First-principles data

At the PBEsol level, B2 TiAu (Pm-3m) shows a mass density of 12.17 g/cm3, a nearest-neighbor distance averaged over all atoms of 2.789 angstrom, an a-axis lattice constant of 3.221 angstrom and an avg. NN distance at the Au site (8 neighbors) of 2.789 angstrom. When TiAu (Pm-3m) is measured, a = 3.254 Å (diffraction). According to r²SCAN+D3(BJ), WSSe (R3m, #160) has a mass density of 8.520 g/cm3, a nearest-neighbor distance averaged over all atoms of 2.449 angstrom, an a-axis lattice constant of 3.235 angstrom, a cell length c of 19.02 angstrom and an avg. NN distance at the W site (6 neighbors) of 2.468 angstrom. According to r2SCAN, LiIrGa2 (Fm-3m, #225) (biaxially strained by +3% in the (001) plane) has a mass density of 10.12 g/cm3, a nearest-neighbor distance averaged over all atoms of 2.626 angstrom, a shortest Ga–neighbor distance in the first coordination shell of 2.626 angstrom, a maximum distance from Ga to its first-shell neighbors of 2.626 angstrom and an out-of-plane strain ε_⊥ for the (001) orientation of -4.501 %. At the PBE level, BaZr3O6 (P4/mmm) shows a mass density of 5.832 g/cm3, a nearest-neighbor distance averaged over all atoms of 2.226 angstrom, an a-axis lattice constant of 4.175 angstrom, a cell length c of 8.284 angstrom and an average distance from the Zr site to its first coordination shell of 2.470 angstrom. At the r²SCAN+D3(BJ) level, AlB3As4 (Pmm2, #25) shows a mass density of 3.693 g/cm3, a nearest-neighbor distance averaged over all atoms of 2.003 angstrom, an a-axis lattice constant of 3.505 angstrom, a unit-cell edge length b of 7.395 angstrom, a cell length c of 6.230 angstrom and an average distance from the As site to its first coordination shell of 2.006 angstrom. According to PBE, Co3Fe (Pm-3m, #221) has a mass density of 8.612 g/cm3, a nearest-neighbor distance averaged over all atoms of 2.512 angstrom, an a-axis lattice constant of 3.553 angstrom and an avg. NN distance at the Co site (12 neighbors) of 2.512 angstrom. According to r2SCAN, Ca2NiWO6 (I4/m, #87) has a mass density of 6.035 g/cm3, a nearest-neighbor distance averaged over all atoms of 2.029 angstrom, an a-axis lattice constant of 5.419 angstrom, a cell length c of 7.847 angstrom and an avg. NN distance at the Ca site (12 neighbors) of 2.747 angstrom. According to PBE, CsInCl3 (P6_3/mmc, #194) has a mass density of 3.423 g/cm3, a nearest-neighbor distance averaged over all atoms of 2.996 angstrom, an a-axis lattice constant of 7.585 angstrom, a cell length c of 6.895 angstrom and an avg. NN distance at the In site (6 neighbors) of 2.797 angstrom. According to PBEsol, AuIn (R-3m) has a mass density of 12.07 g/cm3, a nearest-neighbor distance averaged over all atoms of 2.828 angstrom, an a-axis lattice constant of 3.585 angstrom, a cell length c of 11.56 angstrom and a shortest distance between gold and a neighbouring atom of 2.828 angstrom. At the PBE level, HfS2O6 (Pa-3, #205) shows a mass density of 3.750 g/cm3, a nearest-neighbor distance averaged over all atoms of 1.612 angstrom, an a-axis lattice constant of 8.433 angstrom and an avg. NN distance at the Hf site (6 neighbors) of 2.081 angstrom. At the PBEsol level, IrNi (R-3m, #166) shows a mass density of 16.73 g/cm3, a nearest-neighbor distance averaged over all atoms of 2.561 angstrom, an a-axis lattice constant of 2.644 angstrom, a cell length c of 12.34 angstrom and an avg. NN distance at the Ni site (12 neighbors) of 2.603 angstrom. According to PBEsol, Ba2BiTaO6 (R-3) has a mass density of 8.058 g/cm3, a nearest-neighbor distance averaged over all atoms of 2.174 angstrom, an a-axis lattice constant of 6.088 angstrom, a cell length c of 14.65 angstrom and a shortest distance between bismuth and a neighbouring atom of 2.337 angstrom.